Formula, Space group, Case, Theory, Remark, Calculated band gap E_g [eV], observed
Hf₂SiN₄, Cc, -, MS2, -, 2.4, -
FeAsS, P2₁/c, -, DFT-r2SCAN, -, 0.9, band gap 0.78 eV
Ba₂SnTiO₆, P4/mmm, -1% isotropic strain within the (001) plane, TPSS, -, 1.9, -
Ga3AlN4, P3m1, -, HSE06@PBE, -, 3.7, "Ga3AlN4 (alloy, P63mc): band gap 3.95 eV (film, 106 nm, 300 K, spectroscopic ellipsometry)"
fluorite-type SrCl₂, -, +2% isotropic strain within the (001) plane, GW (G₀W₀@PBE), -, 7.4, unstrained SrCl2 (Fm-3m): band gap 7.5 eV (Cl K and L2)
wurtzite SiGe, P63mc, -, DFT-r2SCAN, -, 0.7, "Si0.5Ge0.5 (alloy, amorphous): optical gap 1.45 eV (film, hydrogenated a-Si,Ge:H, about 50 at.% Ge, glow discharge, Tauc plot)"
spinel CdAl₂O₄, -, -, DFT-r2SCAN, -, 3.4, -
CdZnS₂, P3m1, -1.2% isotropic strain within the (0001) plane, DFT-HSE06, -, 2.4, -
MoWP₂Cl₂, P6̄m2, -, rVV10, -, 0.0, -
CaBe₂CS, P3m1, +1.2% isotropic strain within the (0001) plane, DFT-PBEsol, -, 1.2, -
HfZrSe₃Te, P3m1, -, r2SCAN+D3(BJ), -, 0.0, -
cubic LaAlO₃, -, -, HSE06@PBE, -, 5.2, "LaAlO3 (perovskite, R-3c): band gap 5.6 eV"
InNbO₄, I4̄m2, pressure: 15 GPa, HSE06@PBE, -, 3.9, -
B20 CoSi, -, -3% [001] uniaxial strain, B3LYP, "doubtful: the step to a band edge, which was taken from another method's bands, may not hold here", 0.6, -
Ge₃C, P4̄m2, -2% [100] uniaxial strain, GFN1-xTB (tight binding), -, 0.0, -
AuAg₁₂In₃, Pmmm, +1.6% [010] uniaxial strain, DFT-r2SCAN, -, 0.0, -
Li2TaNbO6, R-3, -, HSE06@PBE, -, 4.8, -
ScIn₃N₄, P3m1, -, GW (G₀W₀@PBE), -, 1.0, -
Cs₆NiCdO₂, P6̄m2, -, DFT-PBE, -, 0.0, -
TiVSn₂S₈, C2/m, -, DFT-r2SCAN, -, 0.0, -
rock-salt ScN, Fm3̄m, "uniaxial ε_[110] = -3.6%, ε_⊥ = 0", AM05, -, 0.0, unstrained ScN (Fm-3m): band gap 0.9 eV
SnGe₃, P3̄m1, -1.6% isotropic strain within the (0001) plane, DFT-HSE06, -, 0.0, -
gamma-CuCl, -, -2% [001] uniaxial strain, GW (G₀W₀@PBE), -, 1.7, unstrained CuCl (F-43m): band gap 3.4 eV (direct)
Hf₃ZrN₂, Amm2, pressure: 5 GPa, PW91, -, 0.0, -
Ge5Si7, Pmm2, -, AM05, -, 0.4, -
hexagonal LiO, P63/mmc, "+1.5% biaxial strain in the (0001) plane, other dimensions held", PBE0@PBE, -, 5.2, "unstrained LiO (P63/mmc): optical gap 3.0 eV (powder, 295 K, UV/Vis diffuse reflectance)"
AgGaSeTe, Cc, -, PW91, -, 0.3, -
Pt₄CoAl₃, P3m1, -, DFT-PBE, -, 0.0, -
h-BN-type MgO, -, initialized in the P63/mmc phase, HSE06@PBE, -, 5.2, "MgO (rocksalt, Fm-3m): band gap 7.5 eV (direct)"
ZnBi2Te4, -, "sheet, +2.4% biaxial strain in its plane", DFT-PBE, -, 0.6, -
VPtSi, F4̄3m, same cell size and shape as VCoSi, rSCAN, -, 0.0, -
In₄PAs₃, P4̄3m, +1.6% [111] uniaxial strain, DFT-HSE06, -, 0.3, -